Simulation summary

compound & space group & experiment & theory & volume [Å³/atom] \\
\hline
BaAg2As2 & I4/mmm & volume 23.02 Å³/atom (295 K, diffraction) & PBEsol & 22.6 \\